[PBEsol] praseodymium oxide Pr2O3 (No. 164), +1% uniaxial strain parallel to [0001]: net magnetic moment = 0.8 μB per atom
[PBE] ZnTe (P63mc): volume = 30 Å³ per atom [observed: ZnTe (F-43m): volume = 28.08 Å³/atom (diffraction)]
[PBE] TlAlH4 (I-4m2): density = 4.236 g/cm³, mean distance to the nearest neighbour = 1.834 Å, lattice constant a = 6.795 Å, lattice constant c = 3.997 Å, mean distance from the Tl site to its 8 nearest neighbours = 2.844 Å
[PBEsol] D022-TiGa3: volume = 15 Å³ per atom [observed: volume = 15.67 Å³/atom (diffraction)]
[PBEsol] V2SnGe (Pmmm): volume = 16 Å³ per atom
[GW (G0W0 from LDA)] zinc-blende InP, -2.25% uniaxial deformation along [110], cell otherwise fixed: calculated smallest direct gap = 1.264 eV [observed: unstrained InP (sphalerite, F-43m): band gap = 1.35 eV (at Γ)]
[PET-OMAD-S (machine-learned potential)] trigonal LiNbO3: volume = 11 Å³ per atom [observed: volume = 10.62 Å³/atom (300 K, diffraction)]
[GLLB-SC] Al4 As1 Ga4 P7 (No. 156): calculated band gap = 2.0 eV
[LDA] Hg1 O4 S1 (No. 216) (remark: without LO-TO splitting): highest zone-center phonon frequency = 1146 cm⁻¹
[PBE] Ge2 N8 Si3 Sn1 (No. 6), biaxial ε∥ = +1.2%, (001) plane: mean electron effective mass = 0.37 electron masses
[HSE06] Al4P3As (P-4m2): calculated band gap = 2.1 eV
[r2SCAN] strontium indium vanadium oxide SrInVO4 (No. 107), at the lattice parameters of SrInCrO4: mean distance to the nearest neighbour = 1.998 Å, mean distance from the V site to its 6 nearest neighbours = 1.900 Å
[PBE+U] Ba2Eu3Ge7 (P-62m): net magnetic moment = 0.0 μB per atom
[PBE] MoReS3Se, sheet: density of states within about 0.2 eV of the Fermi level = 0.469 states/eV per atom
[PET-OMat-S+D3(BJ) (machine-learned potential)] Al3 As2 P1 (No. 186): elastic constant C44 = 34.43 GPa
[PET-OMat-S (machine-learned potential)] YAu4Al8 (I4/mmm): bulk modulus = 97 GPa
[PBEsol] Bi2 Ge2 Te5 (No. 8): volume = 31 Å³ per atom
[PBE] vanadium tantalum carbide VTaC2 (No. 174), biaxial ε∥ = +2.4%, (11-20) plane: volume = 11 Å³ per atom
[B3LYP] barium titanium oxide Ba3TiO5 (No. 140): calculated smallest direct gap = 4.488 eV
[PBEsol] intermetallic Au2In3Sn (No. 166), 25% unlike-species pairs, R-3m ordering: formation energy = -0.2 eV per atom
[r2SCAN] barium hafnium tin oxide Ba3HfSn2O9 (No. 123), biaxial ε∥ = -3%, (001) plane: calculated band gap = 2.6 eV
[PBE] aluminum tin tungsten oxide Al2SnWO8 (No. 8), strained +3.38% in shear between [100] and [010]: mean distance to the nearest neighbour = 1.852 Å, shortest distance from O to its first shell of neighbours = 1.721 Å, longest distance from O to its first shell of neighbours = 2.148 Å
[CHGNet 0.3.0 (machine-learned potential)] AlN (Fm-3m): volume = 8 Å³ per atom [observed: AlN (P63mc): volume = 10.43 Å³/atom (diffraction)]
[r2SCAN] hafnium tin selenide HfSnSe4 (No. 123), under 2 GPa pressure: density of states within about 0.2 eV of the Fermi level = 0.535 states/eV per atom
[LDA] lead zirconium titanium oxide Pb5Zr3Ti2O15 (No. 160), ε_biax = +2.4% in the (0001) plane, all other strains zero: hole mass (harmonic mean over directions) = 1.908 m_e
[PBE] Ruddlesden–Popper Sr3Ti2O7, biaxial ε∥ = -1%, (001) plane: mean electron effective mass = 0.61 electron masses
[PBE] magnesium zinc tungsten oxide MgZnW2O8 (No. 3), biaxial ε∥ = +1%, (001) plane: longest distance from W to its first shell of neighbours = 2.167 Å, strain normal to the (001) plane = -0.714 %
[MS2] Al1 Bi1 Ga1 P1 (No. 46) (remark: doubtful: it includes the strain energy of another functional's geometry): formation energy = -0.1 eV per atom
[r2SCAN+rVV10] tetragonal BiOCl (No. 129): calculated band gap = 3.0 eV [observed: band gap = 3.19 eV]
[PBEsol] intermetallic AuCuSn2 (No. 164): volume = 20 Å³ per atom
[PBEsol] yttrium scandium gallium nitride YSc2GaN4 (No. 139): calculated smallest direct gap = 0.481 eV
[MACE-MPA-0 (machine-learned potential)] WP (I41md): volume = 14 Å³ per atom [observed: WP (Pnma): volume = 14.39 Å³/atom (diffraction)]